{"formula": "VRuN2", "sg": "P-6, no. 174", "xc": "MACE-MPA-0 (machine-learned potential)", "cell volume per atom [Å³ per atom]": 9.8}
{"formula": "β-magnesium silicide", "xc": "r²SCAN", "cell volume per atom [Å³ per atom]": 21.1, "measured": "volume 21.22 Å³/atom (diffraction)"}
{"formula": "Pt3Zn3Sn2", "sg": "Pmm2, no. 25", "xc": "PET-OMat-S (machine-learned potential)", "cell volume per atom [Å³ per atom]": 17.7}
{"formula": "cubic perovskite BaFeO3", "case": "FM spin arrangement", "xc": "LDA", "cell volume per atom [Å³ per atom]": 11.5, "measured": "BaFeO3 (R3m): volume 13.08 Å³/atom (293 K, diffraction)"}
{"formula": "calcium titanate", "sg": "Amm2, no. 38", "xc": "rigid-ion Morse (force field)", "remark": "doubtful", "cell volume per atom [Å³ per atom]": 11.4, "measured": "CaTiO3 (Pnma): volume 11.18 Å³/atom (diffraction)"}
{"formula": "silicon", "sg": "Pm-3m, no. 221", "case": "-1% biaxial strain parallel to (111)", "xc": "LDA", "cell volume per atom [Å³ per atom]": 15.6, "measured": "unstrained Si (Fd-3m): volume 20.02 Å³/atom (298 K, diffraction)"}
{"formula": "L12 TaCo3", "sg": "Pm-3m, no. 221", "xc": "SCAN", "cell volume per atom [Å³ per atom]": 11.5, "measured": "volume 12.36 Å³/atom (diffraction)"}
{"formula": "ZnO", "sg": "F-43m", "case": "-1.5% uniaxial strain along [111]", "xc": "PET-OMat-S (machine-learned potential)", "cell volume per atom [Å³ per atom]": 12.3, "measured": "unstrained ZnO (P63mc): volume 11.90 Å³/atom (293 K, diffraction)"}